Computed values

| crystal | space group | case | functional | volume [Å^3/atom] | expt. |
|---|---|---|---|---|---|
| ScAl2N3 | P3m1 | - | PET-OMat-S (machine-learned potential) | 12.0 | - |
| AuCuAl<sub>4</sub> | Cccm, no. 66 | uniaxial strain ε = +2.4% along [100] | MACE-MPA-0 (machine-learned potential) | 16.5 | - |
| Sn<sub>2</sub>SbNbO<sub>6</sub> | Pmm2, no. 25 | - | PBEsol | 14.9 | - |
| AlPS<sub>4</sub> | I222, no. 23 | - | PET-MAD-S 1.6+D3(BJ) (machine-learned potential) | 24.6 | AlPS4 (P222): volume = 23.99 Å³/atom (diffraction) |
| TiHf<sub>2</sub>NbO<sub>8</sub> | Cmmm, no. 65 | - | MACE-MPA-0 (machine-learned potential) | 12.2 | - |
| Ti2SiGe | P-6m2 | -0.8% biaxial strain in the (0001) plane | LDA | 16.3 | - |
| Ti4AlN3 | P63/mmc | +2% biaxial strain in the (0001) plane | GFN1-xTB (tight binding) | 10.5 | unstrained Ti4AlN3 (P63/mmc): volume = 11.33 Å³/atom (diffraction) |
| RuCo3Si8 | Cmmm | at 2.5 GPa | PBEsol | 13.0 | - |